## CsMnI2Br [#108]
HSE results
computed least direct gap: 3.58 eV
computed band gap with spin-orbit coupling: 3.29 eV

## Sn2ICl3 [C2/m]
HSE results
computed least direct gap: 3.21 eV
computed band gap with spin-orbit coupling: 3.00 eV
computed least direct gap with spin-orbit coupling: 3.05 eV

## Na3MnRh2Se6 [C2/m]
HSE results
computed least direct gap: 0.22 eV

## Cs4ZnGe2O7 [#2]
HSE results
computed least direct gap: 4.17 eV
computed band gap with spin-orbit coupling: 4.02 eV

## C7H7Ag2BrO8S [P-1]
r2SCAN+rVV10 results
computed least direct gap: 2.70 eV

## K2Cu2PaS4 [#12]
HSE results
computed least direct gap: 1.60 eV

## Cs2Cu2HfS4 [#12]
HSE results
computed least direct gap: 1.03 eV
computed band gap with spin-orbit coupling: 1.03 eV
computed least direct gap with spin-orbit coupling: 1.03 eV

## KZr2(PO4)3 [R-3c]
HSE results
computed least direct gap: 6.32 eV
computed band gap with spin-orbit coupling: 6.28 eV

## Li5Ni3Mn2O10 [P-1]
HSE results
computed least direct gap: 1.67 eV

## SmYbS3 [#63]
HSE results
remark: 4f levels left out
computed least direct gap: 1.75 eV

## PrAgOSe [#129]
HSE results
remark: 4f levels left out
computed least direct gap: 2.08 eV

## Nd2(C2O4)3·6H2O [#2]
HSE results
remark: 4f levels left out
computed least direct gap: 5.06 eV

## C12H10CdCl2N2O6 [#14]
HSE results
computed least direct gap: 4.79 eV
computed band gap with spin-orbit coupling: 4.59 eV

## KLiCu2Cl4 [#23]
HSE results
computed least direct gap: 4.57 eV
computed band gap with spin-orbit coupling: 3.55 eV

## NaLi2LaP2 [#164]
HSE results
computed least direct gap: 1.74 eV
computed band gap with spin-orbit coupling: 1.21 eV

## NiPtHfO6 [#102]
HSE results
computed least direct gap: 0.70 eV

## C14H12Cl2OS [P1]
HSE results
computed least direct gap: 4.55 eV
computed band gap with spin-orbit coupling: 4.52 eV

## LiVO2F2 [#14]
HSE results
computed least direct gap: 3.82 eV
computed band gap with spin-orbit coupling: 3.73 eV

## LiCuNp2O2Se2 [P-4m2]
HSE results
computed least direct gap: 2.36 eV

## Y4C7 [#14]
HSE results
computed least direct gap: 1.23 eV
computed band gap with spin-orbit coupling: 1.18 eV

## Na3Zn2AuO6 [#12]
r²SCAN results
computed least direct gap: 2.05 eV
computed band gap with spin-orbit coupling: 2.01 eV

## NaTl2AgI4 [#10]
HSE results
computed least direct gap: 2.85 eV
computed band gap with spin-orbit coupling: 2.50 eV
computed least direct gap with spin-orbit coupling: 2.58 eV

## Cs4TlPu3O12 [#12]
HSE results
computed least direct gap: 2.31 eV

## scheelite-type ScVO4 [I41/a]
HSE results
computed least direct gap: 3.98 eV
computed band gap with spin-orbit coupling: 3.98 eV
lab value: ScVO4 (I41/amd): optical gap 3.49 eV (77 K, lowest band of the luminescence excitation spectrum)

## Fr6BaF8 [Fm-3m]
HSE results
computed least direct gap: 6.29 eV
computed band gap with spin-orbit coupling: 6.04 eV
computed least direct gap with spin-orbit coupling: 6.04 eV

## KSrPS4 [Pnma]
HSE results
computed least direct gap: 3.75 eV
computed band gap with spin-orbit coupling: 3.73 eV
lab value: band gap 3.92 eV (orthorhombic, TlEuPS4 type, powder, 300 K, UV-vis diffuse reflectance), band gap 3.84 eV (orthorhombic, TlEuPS4 type, powder, 300 K, UV-vis diffuse reflectance)

## RbPuF4 [Pnma]
r2SCAN+U results
computed least direct gap: 1.68 eV
computed band gap with spin-orbit coupling: 1.62 eV

## RbLiFe2Br8 [#12]
HSE results
computed least direct gap: 2.94 eV

## MnSc3N4 [#65]
HSE results
computed least direct gap: 1.18 eV

## Cs2MoSCl5 [I4mm]
r2SCAN+U+rVV10 results
computed least direct gap: 1.64 eV

## PdPtF6 [R-3]
GW (G0W0@r2SCAN) results
computed least direct gap: 3.74 eV
distance between the two spins' valence tops: 0.27 eV
distance between the two spins' conduction bottoms: 1.02 eV
quasiparticle weight at valence top: 0.71
quasiparticle weight at conduction bottom: 0.70

## LuBiO4 [#15]
HSE results
computed least direct gap: 2.11 eV
computed band gap with spin-orbit coupling: 2.07 eV
computed least direct gap with spin-orbit coupling: 2.14 eV